Mg₂CdPAs in P3m1, #156, (0001) biaxial strain, ε = -1.2% by SevenNet-l3i5 (machine-learned potential) => cell volume per atom 21.0 Å^3/atom
Pt3Cu2Hg3 in P4mm by GGA-PBEsol => cell volume per atom 16.2 Å^3/atom
BiInGa₂O₆ in P3̄m1, #164 by SevenNet-0+D3(BJ) (machine-learned potential) => cell volume per atom 12.6 Å^3/atom
Ni2GeSi in Pmn21, -2% biaxial strain in the (010) plane by PET-OMat-S (machine-learned potential) => cell volume per atom 12.6 Å^3/atom
YSc₄N₅ in R3̄m, #166, ε_[0001] = -0.5%, uniaxial by MACE-MPA-0+D3(BJ) (machine-learned potential) => cell volume per atom 11.8 Å^3/atom
NaTlF₄ in R3̄m, #166 by LDA => cell volume per atom 12.7 Å^3/atom
Mg₄CuO₅ in I4/mmm, #139, (001) biaxial strain, ε = +1% by GGA-PBEsol => cell volume per atom 9.4 Å^3/atom
Mg2SnGeO6 in R3 by rigid-ion Morse (force field) => cell volume per atom 10.4 Å^3/atom
1T-HfSe2 in P-3m1 by PBE+D3(BJ) => cell volume per atom 24.2 Å^3/atom
Cu₂MgSiO₄ in P3̄m1, #164 by SevenNet-0 (machine-learned potential) => cell volume per atom 10.9 Å^3/atom
full-Heusler TaFe2Al in Fm-3m by GGA-PBE => cell volume per atom 13.0 Å^3/atom
4H-Ge, (0001) biaxial strain, ε = +1% by GGA-PBE => cell volume per atom 24.4 Å^3/atom [experimental value: unstrained Ge (Fd-3m): volume 22.63 Å³/atom (diffraction)]